First-principles data

* Br4 K2 Sr1 in Pbam: DFT (r2SCAN) E_f -2.2 eV atom⁻¹
* Ge16 Os1 Rh31 in Pm: DFT (r2SCAN) density 11.30 g/cm³, signed distance to the hull of all other phases (positive above) 25 meV atom⁻¹, cohesive energy (E_coh) 5.41 eV atom⁻¹, DOS at E_F 0.73 per eV per atom
* C1 Co3 Sc1 in Pm3̄m: DFT (r2SCAN) bulk modulus 176 GPa
* As3 Au2 in C2/m: DFT (r2SCAN) volume per atom 22 A^3/atom
* B2 ruthenium monosilicide: r2SCAN+rVV10 volume per atom 12 A^3/atom
* LiYGe in P-62m: DFT (r2SCAN) E_f -0.8 eV atom⁻¹
* Be1 O4 Tm2 in Pnma, hydrogen interstitial: derived from HSE06, and from the study of a defect (r2SCAN, against HSE06's band edges) (remark: 4f levels left out) ΔE_f(H⁺) for E_F at the donor level of hydrogen 1.55 eV
* Be7 Hg1 Te8 in C2: DFT (r2SCAN) E_f -0.4 eV atom⁻¹
* Ca1 N3 O1 Zr3 in Pm3̄m: DFT (r2SCAN) E_f -1.9 eV atom⁻¹
* Mn1 O6 Te1 Zn1 in P3̄1c: r2SCAN+U bulk modulus 151 GPa
* Al5 La5 N1 O23 Sc4 Si1 Y1 in C2, site: La1: an estimate of Ce³⁺'s light (PBEsol ΔSCF and a learned potential's force constants) predicted Stokes shift ΔS of the Ce³⁺ activator 0.32 eV, estimated PL linewidth of each Ce(III) doublet component at T = 300 K 247 meV
* KSc4Zr3N8 in R-3m: DFT (r2SCAN) shear modulus 120 GPa, elastic modulus (E) 295 GPa
* B5 C6 N5 in Cm: r2SCAN+rVV10 E_f -0.8 eV atom⁻¹
* aluminum arsenate in I4₁md: hybrid DFT (HSE06) theoretical bandgap energy 2.9 eV
* Al2 As2 Te1 Zn1 in Cc: DFT (r2SCAN) E_f -0.6 eV atom⁻¹
* La1 P2 S2 Tm1 in Pnma, against: TiO2: G₀W₀@r2SCAN (remark: 4f levels left out) theoretical G₀W₀ quasiparticle band gap 1.02 eV
* Ag2 Cd1 S3 Si1 Te1 in Cm, hydrogen interstitial: the study of a defect in DD-RSH-CAM (with r2SCAN's lattice and size correction) acceptor charge transition level (CTL) of the defect above E_V in DD-RSH-CAM 1.26 eV, DD-RSH-CAM depth of the defect's deepest level from the nearer band edge 0.65 eV, depth of the hydrogen interstitial donor level below the conduction band edge, from DD-RSH-CAM 0.65 eV, H⁺ interstitial formation energy for E_F at the top of the valence band (DD-RSH-CAM, chemical potential set by H₂ gas) 0.43 eV
* praseodymium orthovanadate in I4₁/amd: hybrid DFT (HSE06) (remark: 4f levels left out) theoretical smallest valence-to-conduction band separation at the same k-point 4.53 eV; vs experiment: band gap 3.06 eV (optical absorption)
* Au4 Be2 F3 H3 O8 in P2₁/m, (001)-oriented surface: r2SCAN+rVV10 ionization potential (semilocal DFT) 8.86 eV, electron affinity (semilocal DFT) 7.16 eV
* Li2Zn5RuMo16O56 in P1: DFT (r2SCAN) density 3.32 g/cm³, cohesive energy (E_coh) 5.27 eV atom⁻¹
* Mg1 N2 W1 in P6̄m2: DFT (r2SCAN) theoretical bandgap energy 1.1 eV
* Mo3AsTe3 in P63/m: r2SCAN+rVV10 density 7.98 g/cm³, signed distance to the hull of all other phases (positive above) 133 meV atom⁻¹, cohesive energy (E_coh) 4.26 eV atom⁻¹, DOS at E_F 0.43 per eV per atom
* ThHf2S6 in P-31m: r2SCAN+D4 volume per atom 25 A^3/atom
* Nb2Mo3O14 in Imm2: r2SCAN+rVV10 density 4.61 g/cm³, signed distance to the hull of all other phases (positive above) 35 meV atom⁻¹, cohesive energy (E_coh) 6.13 eV atom⁻¹
* Ca2 Mo2 O12 Re1 Tl1 in C2/c: DFT (r2SCAN) volume per atom 14 A^3/atom
* La2Cu9Ti8Ru4O36 in Immm: DFT (r2SCAN) (remark: the magnetic order is undecided) maximum local moment m_max 1.03 μ_B, magnetisation μ_0M 0.13 T, abs(P(E_F)) 100 %
* Ce4Ir3 in I-43d: DFT (r2SCAN) (remark: the magnetic order is undecided) magnetic moment per atom 0.4 μ_B/atom
* L21 Pd₂MnIn, (111)-oriented surface: DFT (r2SCAN) E_surf 1.4 J/m2
* Au4 Sn4 Zr3 in I4̄2m: DFT (r2SCAN) magnetic moment per atom 0.0 μ_B/atom
* Se1 Si1 Sr4 Te1 in I2₁2₁2₁: G₀W₀@r2SCAN (with r2SCAN's spin-orbit coupling added) theoretical min. direct gap (G0W0, incl. SOC) 1.62 eV, theoretical difference between the direct and fundamental band gaps (G0W0+SOC) 0.00 eV
* Hf3 O24 Ra1 V8 in P1̄: r2SCAN+U (remark: the magnetic order is undecided) maximum local moment m_max 0.72 μ_B, magnetisation μ_0M 0.05 T, lowest energy among non-FM spin configurations, referenced to FM 0.0 meV per magnetic atom
* Na1 Nb8 O14 in Pbam: DFT (r2SCAN) density 5.84 g/cm³, signed distance to the hull of all other phases (positive above) 24 meV atom⁻¹, cohesive energy (E_coh) 6.66 eV atom⁻¹, DOS at E_F 0.17 per eV per atom